Computed values

DFT (LDA) run on (1 1 0)-oriented BiCoTi surface (F-43m), 10.5 Å film finished: electron affinity = 4.25 eV
DFT (LDA) run on (0 0 1)-oriented AgCuF4 surface (P21/c), 11.4 Å film finished: electron affinity = 7.43 eV
DFT-r2SCAN run on (11-20)-oriented Ge2Si surface (P3m1), 5.9 Å film, hydrogen-capped finished: electron affinity = 3.06 eV
DFT-HSE06 run on (0 0 1)-oriented rock-salt tin monoselenide surface (Fm-3m), 12.0 Å film finished: electron affinity = 3.39 eV; vs experiment: SnSe (orthorhombic (GeS-type, Pnma)): electron affinity 4.03 eV ((100) face, photoemission plus optical absorption)
DFT (LDA) run on (10-10)-oriented GeSn surface (P63mc), 11.2 Å film, hydrogen-capped finished: electron affinity = 4.22 eV
DFT-PBE run on MoTe2 (molybdenum ditelluride), two-dimensional crystal finished: electron affinity = 3.20 eV
HSE06@PBE run on InS (indium monosulfide), two-dimensional crystal finished: electron affinity = 4.10 eV
DFT-PBE run on wurtzite ZnS (P63mc), (10-10) surface, 10.0 Å film finished: electron affinity = 3.76 eV; vs experiment: ZnS (cubic, F-43m): electron affinity 3.9 eV (298 K)
DFT-PBEsol run on reidite (zirconium orthosilicate) (I41/a), (0 0 1) facet, 10.5 Å film finished: electron affinity = 3.33 eV
DFT-PBEsol run on ScSbTe3, sheet finished: electron affinity = 4.86 eV
DFT-PBE run on CdSiAs2, (11-20) film, about 8 Å thick (on the ordered crystal's own axes), with Sb for the outermost As finished: electron affinity = 4.42 eV
DFT (LDA) run on As2Sb2Se3Te3 (Cm), two-dimensional crystal, 2 layers (remark: doubtful) finished: electron affinity = 4.40 eV
DFT (LDA) run on β-gallium(II) selenide, two-dimensional crystal, 2 layers finished: electron affinity = 4.37 eV; vs experiment: GaSe (phase not stated): electron affinity 3.35 eV
PBEsol+D3 run on MgZnO2 (R-3m), (10-10) surface, 5.2 Å film finished: electron affinity = 3.18 eV
PBE0@PBE run on In2GaPAs2 (Cm), (010) surface, 8.3 Å film finished: electron affinity = 3.31 eV
PBE+D2 run on NiOS (R3m), two-dimensional crystal, 1 layer (remark: doubtful) finished: electron affinity = 5.19 eV
DFT-PBEsol run on (1 1 1)-oriented cubic silver(I) oxide surface (Pn-3m), 10.9 Å film finished: electron affinity = 4.66 eV
DFT-PBEsol run on MgZnNF (P-6m2), (11-20) surface, 5.3 Å film finished: electron affinity = 3.23 eV
vdW-DF2 run on GeSb2Te4 (GST124) (R3m), two-dimensional crystal, 1 layer (remark: doubtful) finished: electron affinity = 4.84 eV
HSE06@PBE run on AsHg3ISe4 (P63mc), two-dimensional crystal, 1 layer (remark: doubtful) finished: electron affinity = 3.62 eV
HSE06@PBE run on (11-20)-oriented α-germanium monotelluride surface (R3m), 8.4 Å film finished: electron affinity = 3.91 eV; vs experiment: GeTe (R3m): electron affinity 4.2 eV (2e+20 carriers per cm³, from Al-Al2O3-GeTe junction, tunnelling)
HSE06+D3(BJ) run on (11-20)-oriented AgAsBiI surface (R3m), 10.4 Å film (remark: doubtful: the cells may differ in a second way, such as a distortion that only some of them made, so their differences needn't come from the stated change) finished: electron affinity = 4.23 eV
PBE+D3(BJ) run on HfS3 (P21/m), sheet, 2 layers finished: electron affinity = 4.84 eV
vdW-DF-cx run on ZrO2 (Pca21), (100) surface, 5.3 Å film finished: electron affinity = 3.42 eV; vs experiment: ZrO2 (phase not stated): electron affinity 2.07 eV